{"compound": "Bi1 F1 O3 S1(110) surface", "space_group": "#11", "system": "film thickness 7.6 Å", "method": "DFT-LDA", "computed bandgap [eV]": 3.3}
{"compound": "Ag1 Au5 Sc6(010) surface", "space_group": "#65", "system": "film thickness 21.5 Å", "method": "r²SCAN", "E_vac − EF [eV]": 3.7}
{"compound": "Hg8 S1 Te7", "space_group": "#42", "system": "neutral vacant mercury site (VHg) (site 1 of 4), 32-atom cell, chemical potentials of the pure elements", "method": "r²SCAN", "ΔEf [eV]": 1.5}
{"compound": "C5 Ge2 Si7", "space_group": "#119", "system": "bismuth at the silicon position (BiSi) (site 4 of 4), doped with 14.3% bismuth", "method": "GGA-PBEsol", "remark": "doubtful", "density of electronic states g(E) within roughly 0.4 eV on either side of the Fermi level [states/eV per atom]": 0.268}
{"compound": "Ag1 Au2 Cu1 Sn2(110) surface", "space_group": "#67", "system": "film thickness 10.6 Å", "method": "HISS", "density of electronic states g(E) within roughly 0.2 eV on either side of the Fermi level [states/eV per atom]": 0.288}
{"compound": "In1 P1 Rh2", "space_group": "#59", "system": "neutral vacant rhodium site (VRh), 32-atom supercell", "method": "r²SCAN", "density of electronic states g(E) within roughly 0.4 eV on either side of the Fermi level [states/eV per atom]": 0.337}
{"compound": "Au1 Cu1", "space_group": "#221", "observed": "Au1 Cu1 (P4/mmm): volume 14.39 Å³/atom (diffraction)", "method": "MACE-MPA-0 (machine-learned potential)", "cell volume per atom [Å3/atom]": 15}
{"compound": "B2 ScZn", "space_group": "Pm-3m", "system": "(110) surface, 11.7 Å film", "method": "OFR2", "remark": "doubtful: it includes the strain energy of another functional's geometry", "surface formation energy [J/m²]": 1.4}
{"compound": "KCaCl3", "space_group": "Cmcm", "system": "neutral Cl vacancy (site 1 of 2), 30-atom cell", "method": "r²SCAN", "computed largest energy gap near the Fermi level [eV]": 4.292, "computed E_LUMO − E_HOMO [eV]": 0.997}
{"compound": "Ag1 B1 C4 N4", "space_group": "#215", "system": "gallium at the nitrogen position (GaN), site fraction 1/16", "method": "PBEsol+D3(BJ)", "total spin magnetic moment of the cell [Bohr magnetons]": 2, "maximum local spin moment [Bohr magnetons]": 0.773}
{"compound": "As2 Hg1 Ra2", "space_group": "#127", "method": "r²SCAN", "lattice parameter a [Å]": 8.624, "unit cell dimension c [Å]": 4.655}
{"compound": "Al1 C2 Ga1 Ta4(11-20) surface", "space_group": "#187", "system": "film thickness 7.7 Å", "method": "r²SCAN", "surface formation energy [J/m²]": 2.9}
{"compound": "Ag1 Au3 Cs2 Rb2 S2 Se2", "space_group": "#1", "method": "PET-MAD-S 1.6 (machine-learned potential)", "formation energy per atom [eV atom⁻¹]": -0.8}
{"compound": "Ag2 Au4 Ca1", "space_group": "#139", "system": "neutral silver self-interstitial (Ag_i), 28-atom supercell", "method": "GGA-PBEsol", "density of electronic states g(E) within roughly 0.4 eV on either side of the Fermi level [states/eV per atom]": 0.306}
{"compound": "As5 In8 Sb3", "space_group": "#6", "system": "gallium at the indium position (GaIn) (site 8 of 8), site fraction 1/16", "method": "HSE", "energy of substitution [eV]": 0.0}
{"compound": "Au9 Ca3 Sn2", "space_group": "#12", "method": "PET-MAD-S 1.6 (machine-learned potential)", "remark": "doubtful: it relaxed to a cell whose proportions differ from the given one's by over 8%", "formation energy per atom [eV atom⁻¹]": -0.5}